First-principles data

## Bi2Ga2SeS3Te2, isolated sheet
PBEsol results
remark: doubtful
conduction band minimum below the vacuum level: 4.88 eV

## tetragonal Ba2ZrSnO6 (P4/mmm)
PBEsol results
lattice parameter a: 4.169 Å
c-axis length: 8.269 Å
calculated density: 6.708 g/cm3
average nearest-neighbor distance: 2.241 Å

## HgFeAl4O8 (F-43m)
PBEsol results
maximum local spin moment: 3.511 μ_B

## tetragonal Mo5RuAl2 (P-4m2), -1.6% biaxial strain in the (110) plane
PBEsol results
lattice parameter a: 4.885 Å
c-axis length: 4.837 Å
calculated density: 9.137 g/cm3
average nearest-neighbor distance: 2.496 Å
minimum distance from Al to its nearest neighbors: 2.694 Å
maximum first-shell Al–neighbour separation r_max: 2.761 Å

## tetragonal ordered Hf0.5Zr0.5N (P4/mmm)
r2SCAN+rVV10 results
formation energy: -2.07 eV/atom

## cubic Na3OCl (Pm-3m)
PBEsol+D3(BJ) results
average volume per atom: 17.2 Å³ per atom
experiment: volume = 18.18 Å³/atom (diffraction)

## monoclinic Fe3CoB4 (Pm), -2% uniaxial strain along [001]
PET-OMat-S (machine-learned potential) results
average volume per atom: 7.8 Å³ per atom

## tetragonal yttrium tantalate (P-4m2)
r2SCAN results
calculated VBM–CBM gap: 2.79 eV
experiment: YTaO4 (phase not stated): optical gap = 5.1 eV (undoped, absorption and luminescence spectra)

## orthorhombic Ag2NiSn (Pmmn), at 20 GPa
PBEsol results
electronic density of states near the Fermi level (within about 0.2 eV): 0.359 states/eV per atom

## cubic perovskite CaSnO3 (Pm-3m)
GW (G₀W₀@PBE) results
calculated min. direct gap: 5.007 eV

## rhombohedral ordered Sc0.625Al0.375N (R-3m), at 4 GPa
LDA results
remark: doubtful: the gap is so narrow that the bands may be inverted
hole effective mass (harmonic mean over directions): 0.440 m0

## monoclinic SnSi5Ge6 (C2), +1% biaxial strain in the (010) plane
PBEsol results
energy relative to the unstrained structure: 1.856 meV/atom
direction-averaged in-plane stress σip (positive for tension): 1.317 GPa

## tetragonal InH2F (P4/mmm), -0.75% uniaxial strain along [001]
r2SCAN results
lattice parameter a: 3.755 Å
c-axis length: 4.258 Å
calculated density: 3.757 g/cm3
average nearest-neighbor distance: 1.940 Å
minimum distance from H to its nearest neighbors: 1.878 Å
maximum first-shell H–neighbour separation r_max: 1.878 Å

## Zr3Nb2C5 (I4/mmm)
PBE results
formation energy: -0.80 eV/atom

## Mo4SSe7 (Pm)
PBE+D3(BJ) results
calculated min. direct gap: 1.055 eV

## rhombohedral Zn2SnGeO6 (R3), -1.5% biaxial strain in the (0001) plane
r2SCAN results
remark: doubtful: it includes the strain energy of another functional's geometry
energy relative to the unstrained structure: -5.207 meV/atom